We ran r2SCAN meta-GGA on Ti<sub>2</sub>TaMoNb<sub>2</sub>C<sub>6</sub> (C2, no. 5) (biaxial ε<sub>∥</sub> = -1.5%, (001) plane) (remark: without LO-TO splitting) and found that its highest Γ-point phonon frequency is 728 cm⁻¹.

When TiSiO<sub>4</sub> (Cmmm, no. 65) is calculated with BLYP (remark: without LO-TO splitting), the highest Γ-point phonon frequency is 812 cm⁻¹.

When CaGaP (P4/nmm) is calculated with r2SCAN meta-GGA, the mean density of states in a window of roughly ±0.2 eV centred on E<sub>F</sub> is 0.198 states/eV per atom.

We ran PET-OMat-S (machine-learned potential) on the Pd-Au-In compound PdAuIn<sub>2</sub> (P-3m1, no. 164) (biaxial ε<sub>∥</sub> = -1.5%, (0001) plane) and found that its strain-induced change in total energy is 3.237 meV/atom and its mean in-plane stress (negative in compression) is -1.554 GPa.

We ran GFN1-xTB (tight binding) on InGaN2 (P3m1) (-3% uniaxial strain along [0001]) and found that its lowest zone-center optical phonon frequency (negative if imaginary) is 76.01 cm⁻¹.

When the Fe-Al compound Fe<sub>7</sub>Al<sub>2</sub> (P-3m1, no. 164) (biaxial ε<sub>∥</sub> = +3.6%, (0001) plane) is calculated with EAM (force field), the lowest zone-center optical phonon frequency (negative if imaginary) is 106.1 cm⁻¹.

When the Sr-Eu-Mg-Ag compound Sr<sub>5</sub>EuMg<sub>2</sub>Ag<sub>4</sub> (I4/mmm, no. 139) is calculated with SevenNet-l3i5 (machine-learned potential), the lowest zone-center optical phonon frequency (negative if imaginary) is 37.19 cm⁻¹.

When tin titanium telluride (Sn<sub>2</sub>TiTe<sub>6</sub>) (R-3, no. 148) is calculated with r2SCAN+rVV10, the heat of formation is -0.33 eV atom⁻¹.

When hafnium cobalt germanide (HfCoGe<sub>2</sub>) (P4/nmm, no. 129) is calculated with DFT (PBEsol), the average volume per atom is 15.3 A^3/atom.

When rhombohedral Sb<sub>2</sub>Te<sub>3</sub> (R-3m, no. 166) is calculated with r2SCAN+D4, the average volume per atom is 33.0 A^3/atom. Experimentally, it has a volume of 31.24 Å³/atom (diffraction).

When the Pt-Ni compound PtNi<sub>4</sub> (I4/m, no. 87) ([110] axis strained uniaxially by -4.5%) is calculated with WC, the mean density of states in a window of roughly ±0.2 eV centred on E<sub>F</sub> is 1.496 states/eV per atom, the spin polarisation in the vicinity of the Fermi level is -70.94 % and the maximum site-projected spin moment is 0.683 μ_B.

We ran DFT-LDA on the Ti-Ta-Ru-Al compound TiTaRuAl<sub>5</sub> (P4/mmm, no. 123) and found that its mean density of states in a window of roughly ±0.2 eV centred on E<sub>F</sub> is 0.664 states/eV per atom.

When BaCa2SeO6 (R-3) (+2% biaxial strain in the (0001) plane) is calculated with optB88-vdW, the lowest zone-center optical phonon frequency (negative if imaginary) is 85.23 cm⁻¹.

We ran DFT (PBEsol) on the Rh-Pd-Zn compound Rh<sub>2</sub>PdZn<sub>3</sub> (P4/mmm, no. 123) (biaxial ε<sub>∥</sub> = +1%, (100) plane) and found that its average volume per atom is 13.4 A^3/atom.

We ran MS0 on the Ta-Pd-Au compound Ta<sub>4</sub>Pd<sub>5</sub>Au (Cmmm, no. 65) and found that its heat of formation is -0.35 eV atom⁻¹.

We ran optPBE-vdW on Y3Se2SF3 (R32) and found that its average volume per atom is 18.2 A^3/atom.

When the Ca-La-Ir compound CaLa<sub>2</sub>Ir (R-3m, no. 166) is calculated with r2SCAN meta-GGA, the unit-cell parameter a is 4.184 Å, the c-axis length is 30.16 Å, the D<sub>calc</sub> is 5.557 g/cm^3 and the average nearest-neighbor distance is 3.192 Å.

We ran SevenNet-0 (machine-learned potential) on zinc magnesium sulfide (Zn<sub>5</sub>MgS<sub>6</sub>) (C2/m, no. 12) and found that its heat of formation is -0.65 eV atom⁻¹.

When Ge5Si3 (R3m) (-1.2% uniaxial strain along [11-20]) is calculated with DFT (PBEsol), the calculated band gap E<sub>g</sub> is 0.30 eV.

When lithium copper gallium sulfide (LiCuGa<sub>2</sub>S<sub>4</sub>) (I-42m, no. 121) is calculated with DFT-LDA, the average volume per atom is 18.4 A^3/atom.

When Pt2Si (I4/mmm) (+2.4% biaxial strain in the (100) plane) is calculated with HSE12, the average volume per atom is 15.5 A^3/atom. Experiment gives unstrained Pt2Si (I4/mmm) a volume of 15.49 Å³/atom (diffraction).

When BaSr<sub>2</sub>SiO<sub>5</sub> (Fmmm, no. 69) is calculated with DFT (PBEsol), the frequency of the highest optical mode at Γ in the computed cell is 903.3 cm⁻¹.

We ran DFT (PBEsol) on Ag<sub>2</sub>AsOF<sub>5</sub> (Imm2, no. 44) and found that its CBM effective mass is 0.53 m₀.

We ran r2SCAN meta-GGA on TlInCd<sub>2</sub>F<sub>4</sub>Cl<sub>2</sub> (I4mm, no. 107) (at 2 gigapascals) and found that its ε<sub>s</sub> is 23.7.